Simulation summary

compound & space group & case & functional & remark & IP [eV] & experiment \\
\hline
SnGeSeTe & No. 6 & 2D sheet, 3 ML & LDA & doubtful & 4.1 & - \\
ilmenite sodium metaantimonate(112̄0) & - & film 8.0 angstroms in thickness & PBEsol & - & 6.9 & - \\
zinc-blende gallium(III) phosphide(110) & No. 216 & film 11.5 angstroms in thickness & PBEsol & - & 5.3 & ionisation energy = 6.01 eV ((110) face) \\
CoIrCl6 & - & Mo substituting for Ir in a sheet, 1 in 4 & PBE & - & 6.0 & - \\
Sn₃SSe₅ & No. 8 & 2D sheet, 2 ML & r2SCAN+D3(BJ) & doubtful & 6.2 & - \\
orthorhombic tridymite (silicon dioxide) & No. 20 & (110) surface, film 13.1 angstroms in thickness & PBEsol+D3(BJ) & - & 7.0 & SiO2 (amorphous): ionisation energy = 9.4 eV \\
ordered Sn₀.₅Ge₀.₅O₂(100) & No. 65 & film 16.3 angstroms in thickness & PBE0@PBE & - & 9.6 & - \\
BaMoS₄(001) & No. 88 & film 16.2 angstroms in thickness & r2SCAN & - & 6.0 & - \\
BiSbTe₃ & No. 8 & 2D sheet, 2 ML & HSE06@PBE & - & 4.8 & - \\
cuprite dicopper oxide(111) & - & film 7.5 angstroms in thickness & PBE & - & 4.9 & ionisation energy = 5.62 eV (cuprite, simple cubic, (111) face, 300 K, photoemission with 6 eV laser light) \\
ordered Zr₀.₅Ti₀.₅O₂(001) & No. 13 & film 7.7 angstroms in thickness & PBE & - & 6.2 & - \\
Ca₂PI(112̄0) & No. 166 & film 4.3 angstroms in thickness & LDA & - & 4.2 & - \\